{"compound": "CrI2", "space_group": "P21", "system": "+4.5% biaxial strain in the (010) plane", "method": "SCAN", "largest atomic spin magnetic moment [μB]": 3.822, "experimental value": "unstrained CrI2 (Cmc21): ordered moment = 2.95 μB (for Cr, 8 K, time-of-flight neutron powder diffraction)"}
{"compound": "monoclinic manganese phosphorus trisulfide", "space_group": "C2/m", "method": "rev-vdW-DF2", "largest atomic spin magnetic moment [μB]": 1.987, "experimental value": "ordered moment = 4.43 μB (for Mn, by neutron diffraction)"}
{"compound": "4H-strontium manganite", "space_group": "P6_3/mmc", "method": "HSE03", "remark": "not the ground state", "largest atomic spin magnetic moment [μB]": 2.898, "experimental value": "SrMnO3 (Pm-3m): ordered moment = 2.6 μB (for Mn, 77 K, neutron diffraction)"}
{"compound": "IrMn", "space_group": "P4/mmm", "method": "GGA-PBEsol", "remark": "doubtful", "largest atomic spin magnetic moment [μB]": 1.052}
{"compound": "monoclinic Sr3CoRhO6", "space_group": "C2/c", "method": "r²SCAN", "largest atomic spin magnetic moment [μB]": 2.760}
{"compound": "orthorhombic manganese sulfide", "space_group": "Cmc2_1", "system": "-0.75% uniaxial strain along [100]", "method": "LDA", "largest atomic spin magnetic moment [μB]": 3.698, "experimental value": "unstrained MnS (α, Fm-3m): ordered moment = 5 μB (for Mn, low temperature, neutron diffraction)"}
{"compound": "Mo2NiB", "space_group": "I-4", "method": "GGA-PBE", "largest atomic spin magnetic moment [μB]": 0.000}
{"compound": "NaLiFe2F6", "space_group": "Amm2", "system": "spins alternating (100) planes", "method": "r²SCAN", "largest atomic spin magnetic moment [μB]": 3.623}
{"compound": "tetragonal Sr4Ti2MnO10", "space_group": "I4/mmm", "method": "PBE+U", "largest atomic spin magnetic moment [μB]": 3.210}
{"compound": "cubic K2AgCrF6", "space_group": "Fm-3m", "method": "PBE+U", "largest atomic spin magnetic moment [μB]": 2.930}
{"compound": "KMnFeF6", "space_group": "C2/c", "method": "PBE+U", "largest atomic spin magnetic moment [μB]": 4.660}
{"compound": "tetragonal Ca2MnVO6", "space_group": "I4/mmm", "method": "PBE+U", "largest atomic spin magnetic moment [μB]": 3.710}